Simulation summary

Compound; Space group; Case; Method; Remark; Volume [Å³ per atom]; expt.
AlCu; No. 129; -; PET-OMat-S (machine-learned potential); doubtful: it relaxed to a cell whose proportions differ from the given one's by over 8%; 14; AlCu (C2/m): volume 14.03 Å³/atom (diffraction)
Ba2TiSnO6; No. 38; +2.4% uniaxial strain along [100]; PBEsol; -; 14; -
MgScGaO4; No. 160; -; SevenNet-l3i5 (machine-learned potential); -; 12; -
SnGe3; No. 115; +2% uniaxial strain along [110]; LDA; -; 25; -
Ti3PtSi4; No. 6; -1.5% biaxial strain in the (001) plane; PBEsol; -; 14; -
BaB2ZrO6; R-3; -; MACE-MPA-0 (machine-learned potential); -; 14; BaB2ZrO6 (R3c): volume 13.07 Å³/atom (diffraction)
CsCl-type MgLa; -; -3% biaxial strain in the (001) plane; r²SCAN+D3(BJ)-ATM; -; 30; unstrained MgLa (Pm-3m): volume 31.17 Å³/atom (diffraction)
CoFe; Pmm2; -2% biaxial strain in the (001) plane; MEAM (force field); -; 11; unstrained CoFe (Pm-3m): volume 11.66 Å³/atom (diffraction)
Hf2ZrTiO8; Pm; -3.6% uniaxial strain along [001]; PBEsol; -; 11; -
TaVCo6; P-6m2; at 12 GPa; r²SCAN; -; 11; -
Pd2CuSn; No. 187; -; PW91; -; 19; -
LiZnH2; No. 123; -; PBEsol; -; 9; -